Within HSE12s+SOC, LuZr3Al8 [P3m1] is found to have a theoretical energy band gap of 0.00 eV.
Sc2InAlN4 [C2/m, No. 12] (ε_[100] = -0.8%, uniaxial) was studied in r²SCAN, where its average volume per atom equals 10.9 Å^3/atom.
Within r²SCAN, MnFe2Ni3 [P4/mmm, No. 123] is found to have an average volume per atom of 11.8 Å^3/atom.
Mo2Zn [P-3m1, No. 164] (constrained to the Mo2Al lattice) was studied in GGA-PBEsol, where its phonon-induced electrical resistivity parallel to the basal plane at 300 K equals 10.57 μΩ·cm, its phonon-induced electrical resistivity in the c direction at 300 K equals 14.82 μΩ·cm, its electron-phonon coupling parameter equals 0.288 and its mean free path of electrons at 300 K equals 11.29 nm.
Zr2ZnAgIn2 [P-6m2] was studied in GGA-PBEsol (remark: doubtful: the cell and its end members may not have kept one structure), where its mixing energy relative to ZrAgIn and ZrZnIn in the P63/mmc structure equals 7.101 meV/atom.
Within PET-OMAD-S (machine-learned potential), Zr5VC2N4 [P-6m2, No. 187] is found to have an average volume per atom of 11.5 Å^3/atom.
Cu2O [Pn-3m] (-1.5% biaxial strain in the (111) plane) was studied in rigid-ion Morse (force field), where its average volume per atom equals 12.9 Å^3/atom. As measured, unstrained Cu2O (Pn-3m) has a volume of 12.97 Å³/atom (diffraction).
SnSi5C6 [Pmm2, No. 25] was studied in GGA-PBEsol, where its longitudinal wave velocity of the polycrystalline aggregate equals 10.10 km/s, its polycrystalline transverse sound velocity equals 6.270 km/s and its Debye temperature derived from elastic moduli equals 921.7 K.
FrInTe2 [P63/mmc, No. 194] was studied in WC, where its m_e* equals 0.07 mₑ.
Within RS-DDH, cotunnite HfO2 (under biaxial strain of +2.4% in the (001) plane, other dimensions fixed) is found to have a theoretical energy band gap of 5.17 eV. In the lab, unstrained HfO2 (amorphous) shows a band gap of 5.7 eV (electron energy loss spectroscopy).
Within r²SCAN, LaLuAg2Cu2Zn6 [Imm2, No. 44] (under biaxial strain of +1.6% in the (010) plane, other dimensions fixed) is found to have a mean nearest-neighbour distance of 2.669 Å, a minimum distance from Lu to its nearest neighbors of 2.974 Å and a largest Lu–ligand distance in the first coordination shell of 3.044 Å.
A15 V3Ir [Pm-3n] (+3% uniaxial strain along [001], other dimensions held) was studied in HSE, where its theoretical energy band gap equals 0.00 eV. Measurements on unstrained V3Ir (A15, Pm-3n) find a band gap of 0 eV (a metal, no gap).
Mg2HfO4 [C2/m, No. 12] (-1.5% equibiaxial strain in (100)) was studied in HSE, where its theoretical minimum vertical band gap equals 5.624 eV.
Within HSE, Ta2WZrSe8 [P3m1, No. 156] is found to have a theoretical energy band gap of 0.00 eV.
Within GGA-PBEsol, In4GaP2Sb3 [R3m, No. 160] (+1.6% equibiaxial strain in (0001)) is found to have an energy relative to the unstrained structure of 4.858 meV/atom and a mean in-plane stress σ_∥ (positive = tensile) of 1.598 GPa.
Zr2GaP [Cmcm, No. 63] was studied in r²SCAN, where its average volume per atom equals 19.0 Å^3/atom.
Within HSE03, Ta2O5 [Pmmn] (-2% biaxial strain in the (001) plane) is found to have a theoretical minimum vertical band gap of 4.649 eV. In the lab, unstrained Ta2O5 (Amm2) shows a band gap of 4.0 eV (powder, diffuse reflectance).
Within r²SCAN, HfV2C [Cmmm] (on the lattice of HfTi2C) is found to have a theoretical energy band gap of 0.00 eV.
Within HSE, Al2BiSbO8 [Immm, No. 71] is found to have an average volume per atom of 10.6 Å^3/atom.
In3Al2AsSb4 [R3m, No. 160] was studied in PBEsol0+SOC, where its theoretical energy band gap equals 0.66 eV.
NaICl2 [C2/c, No. 15] (under biaxial strain of +2% in the (001) plane, other dimensions fixed) was studied in r2SCAN+D3(BJ), where its theoretical minimum vertical band gap equals 1.924 eV.
ordered Mg0.25Zn0.75O [I-42m, No. 121] (ε_[100] = -0.5%, uniaxial) was studied in rigid-ion Morse (force field), where its energy relative to the unstrained structure equals 0.036 meV/atom and its longitudinal stress in uniaxial tension (+) or compression (−) equals -0.196 GPa.
Within GGA-PBEsol, NbMo2Si6 [C222, No. 21] (+2% equibiaxial strain in (001)) is found to have an average volume per atom of 14.0 Å^3/atom.
CuAgGa2Br8 [C2, No. 5] (3 GPa) was studied in r²SCAN, where its theoretical minimum vertical band gap equals 2.208 eV.
Au10CoNi [I4/mmm] was studied in GGA-PBEsol (remark: not the ground state; without LO-TO splitting), where its highest-frequency Γ mode without LO–TO splitting equals 219 1/cm.
Within GGA-PBEsol, Mg2CoSn [P63/mmc] (-2% uniaxial strain along [11-20]) (remark: without LO-TO splitting) is found to have a highest-frequency Γ mode without LO–TO splitting of 293 1/cm.
Li3EuBi2S6 [C2/m, No. 12] was studied in HSE, where its largest local magnetic moment (spin contribution) equals 6.124 μB.
antiperovskite Mg3NAs [Pm-3m, No. 221] was studied in LDA, where its formation energy per atom equals -0.81 eV per atom.
LaLu3O6 [R3] was studied in r²SCAN, where its static dielectric constant equals 17.2.
Within r²SCAN, chalcopyrite CuInS2 is found to have a lattice parameter a of 5.521 Å, a cell length c of 11.13 Å, a crystallographic density D_x of 4.747 g cm⁻³, a mean nearest-neighbour distance of 2.356 Å, a minimum distance from Cu to its nearest neighbors of 2.311 Å and a largest Cu–ligand distance in the first coordination shell of 2.311 Å. Experiment gives it a = 5.51, c = 11.06 Å (experimental value quoted from Hahn et al.) and a density of 4.75 g/cm³ (chalcopyrite).
Within PBEsol+DMFT, ZrNi2P2 [I4/mmm, No. 139] (under biaxial strain of +1% in the (100) plane, other dimensions fixed) is found to have a theoretical energy band gap of 0.00 eV.
PbSn5Se6 [C2/m, No. 12] (sheared by +3.6% between the [001] and [010] axes) was studied in GGA-PBEsol (remark: without LO-TO splitting), where its highest-frequency Γ mode without LO–TO splitting equals 147 1/cm.